With r2SCAN meta-GGA, we obtain for calcium fluorotitanate [Fm-3m] a volume per atom of 17.5 Å³/atom. Experimentally, CaTiF6 (R-3m) has a volume of 16.99 Å³/atom (diffraction). Calculations on TaB2 [I41/amd] with r2SCAN meta-GGA yield an EFG tensor eigenvalue V_zz for Ta of -5.45 ×10²¹ V/m², a quadrupole asymmetry parameter for tantalum of 0.00, an unsigned quadrupole coupling constant (QCC) of Ta of 418 MHz, a highest ν_NQR(Ta) of 89.5 MHz, an EFG tensor eigenvalue V_zz for B of 0.24 ×10²¹ V/m² and a quadrupole asymmetry parameter for boron of 0.68. With r2SCAN meta-GGA, we obtain for Sr2CaSn9 [P4/mmm] a Ca–Sn nearest-neighbor distance of 3.35 Å, a closest Sn–Sn contact distance of 3.35 Å and a Sr–Sn nearest-neighbor distance of 3.40 Å. Calculations on La₄Cu₄O₄Se₃S [P4mm] with r2SCAN meta-GGA yield a splitting of the top two valence bands of 0.00 eV. Calculations on BiCu3O2(SeO3)2I [Pmmn] with HSE06 hybrid DFT yield a magnitude of the largest Cu magnetic moment within atomic spheres of 0.75 μB and a magnitude of the largest O magnetic moment within atomic spheres of 0.20 μB. Calculations on BaSrSn₃ [Cmcm] with r2SCAN meta-GGA yield an unsigned quadrupole coupling constant (QCC) of Sr of 9.52 MHz and a highest ν_NQR(Sr) of 1.53 MHz. With r2SCAN+rVV10, we obtain for C₁₄H₁₃N₅O₅S [P-1] an electron effective mass m_n* (density of states) of 11 m0, an effective density of states in the conduction band at 300 K of 8.7e+20 cm^-3, an E_CB2 − E_CB1 of 0.04 eV, a hole effective mass of 12 m0, a valence band DOS mass of 9.3 m0 and a 300 K effective density of valence-band states N_V of 7.1e+20 cm^-3. With r2SCAN meta-GGA, we obtain for CaHf₃Zr₂N₆ [C2/m] an interband ε_2 at 3 eV of 2.4 and an interband ε_2 at 5 eV of 4.6.